Computed values

Crystal & Space group & System & experiment & Theory & Remark & Result \\
\hline
HfPtSi & Pnma & (001) surface, 15.0 Å film & - & vdW-DF2 & doubtful: it includes the strain energy of another functional's geometry & specific surface energy 1.81 J/m^2 \\
rhombohedral InScN2 & R-3m, rhombohedral & - & - & PET-MAD-S 1.6 (machine-learned potential) & - & cell volume per atom 11.9 A^3/atom \\
orthorhombic SnGeN2 & Ima2, orthorhombic & - & - & optB88-vdW & - & calculated minimum vertical band gap 1.735 eV \\
cubic SnTiPbBaO6 & F-43m, cubic & - & - & MS2 & - & E_f -2.47 eV per atom \\
trigonal MoWN2 & P3m1, trigonal & neutral missing molybdenum atom (site 2 of 2), supercell of 32 atoms & - & DFT-PBE & - & average outward displacement of the defect's nearest neighbors -0.022 angstrom; maximum change in position of a host atom 0.148 angstrom \\
monoclinic SnZrTe4 & C2/m, monoclinic & - & - & DFT (LDA) & doubtful: it includes the strain energy of another functional's geometry & E_f -0.43 eV per atom \\
cubic Hg4Te3Se & P-43m, cubic & neutral missing selenium atom, 32-atom simulation cell, with respect to the elemental phases & - & MACE-MPA-0 (machine-learned potential) & - & formation energy E_f 1.02 eV \\
cubic Ru2P (diruthenium phosphide) & Fm-3m, cubic & (111) face, film 6.3 angstroms in thickness & - & DFT (LDA) & doubtful: it includes the strain energy of another functional's geometry & specific surface energy 2.26 J/m^2 \\
In3Ga2P3As2 & Imm2 & (010) surface, 4.0 Å film & - & DFT (LDA) & - & conduction band minimum below the vacuum level 4.05 eV \\
GaAl2N3 & P3m1 & neutral Al vacancy (site 2 of 2), 24-atom cell & GaAl2N3 (alloy, P63mc): band gap = 4.87 eV (film, optical transmittance and reflectance) & DFT-PBE & doubtful: the moment doesn't fit the electron count, so bands are partly filled on this k-mesh & calculated max. energy gap near E_F 2.043 eV; calculated gap between the highest occupied and lowest unoccupied levels 0.000 eV \\
tetragonal Li3Cl2I & I4/mmm, tetragonal & - & - & PET-OMAD-S (machine-learned potential) & - & cell volume per atom 19.9 A^3/atom \\
orthorhombic SiO2 (silica) & Pna21, orthorhombic & (100) face, film 12.7 angstroms in thickness & bulk SiO2 (α-quartz, P3121): band gap = 8.9 eV & DFT (LDA) & - & calculated VBM–CBM gap 2.31 eV \\
wurtzite boron nitride(10-10) & - & film 11.0 angstroms in thickness & - & DFT-PBEsol & - & specific surface energy 2.29 J/m^2 \\
rhombohedral LaI3 (lanthanum iodide) & R-3, rhombohedral & 2D form, 1 layer thick & - & HSE06@PBE & - & conduction band minimum below the vacuum level 2.26 eV \\
Bh PtCo(11-20) & P-6m2, hexagonal & film 8.0 angstroms in thickness & - & DFT (LDA) & doubtful: it includes the strain energy of another functional's geometry & specific surface energy 2.64 J/m^2 \\
trigonal Al2Nb3Ti3C4 & P-3m1, trigonal & - & - & PET-OMat-S (machine-learned potential) & - & c44 127.2 GPa \\
diamond cubic silicon & Fd-3m, cubic & - & band gap = 1.1 eV (bulk) & HSEsol & - & calculated VBM–CBM gap 1.10 eV \\
cubic AlN (aluminum nitride) & F-43m, cubic & - & AlN (F-43m): static permittivity = 8.07 (film, from the ellipsometric dielectric function) & DFT-PBE & - & total (electronic + ionic) dielectric constant 8.6 \\
CuAl2-type In2Ag & - & neutral nitrogen interstitial defect, 24-atom supercell, Ag-rich conditions & - & PET-OMat-S (machine-learned potential) & - & formation energy E_f 1.36 eV \\
trigonal Si2GeSn(11-20) & P3m1, trigonal & film thickness: 8.2 Å, termination: H & - & DFT-PBE & - & conduction band minimum below the vacuum level 3.37 eV \\
cubic Si4GeC3 & P-43m, cubic & - & - & DFT-PBEsol & - & cell volume per atom 12.6 A^3/atom \\
trigonal ZrSc & P3m1, trigonal & tungsten atom occupying a scandium lattice site (site 2 of 5), with 5% tungsten & - & DFT-PBE & - & density of electronic states g(E) within roughly 0.4 eV on either side of the Fermi level 1.357 states/eV per atom \\
hexagonal NbTaC2 & P-6m2, hexagonal & - & - & MACE-MPA-0 (machine-learned potential) & - & c44 138.9 GPa \\
monoclinic Ga3In4P6As & Cm, monoclinic & - & - & PET-MAD-S 1.6 (machine-learned potential) & - & bulk modulus B_0 68 GPa \\
Sn4S3Se2Te3 & Pm & Cl substituting for Se (site 1 of 2), 1 in 4 & - & PBE+D3(BJ) & - & ΔE_sub -0.76 eV \\
zinc blende copper(I) chloride & F-43m, cubic & - & - & DFT-PBEsol & - & Γ-point frequency of the computational cell's topmost phonon branch 255.5 cm⁻¹ \\
trigonal Ga2CO & P3m1, trigonal & neutral missing oxygen atom, supercell of 36 atoms & - & DFT-PBE & - & average outward displacement of the defect's nearest neighbors -0.088 angstrom; maximum change in position of a host atom 0.121 angstrom \\
monoclinic Mo2SSe3 & Cm, monoclinic & 2D form, 3 ML & - & DFT (LDA) & doubtful & conduction band minimum below the vacuum level 4.08 eV \\
cubic Ga3AlP4 & P-43m, cubic & - & - & DFT-PBE & - & Γ-point frequency of the computational cell's topmost phonon branch 417.4 cm⁻¹; ΔH_mix relative to AlP (F-43m) and GaP (F-43m) 2.360 meV/atom \\
trigonal Ge (germanium) & P-3m1, trigonal & substitutional indium impurity, (0001)-oriented, in-plane biaxial strain of -2%, 1 of 36 sites doped & - & DFT-PBE & - & a 3.983 angstrom \\
trigonal Ge3Si & P3m1, trigonal & phosphorus atom occupying a silicon lattice site (site 2 of 2), 1 in every 8 substituted & - & DFT-PBE & - & calculated gap between the highest occupied and lowest unoccupied levels 0.000 eV \\
hexagonal CoRh & P-6m2, hexagonal & - & - & DFT-PBEsol & - & Debye temperature (elastic) 488.9 K \\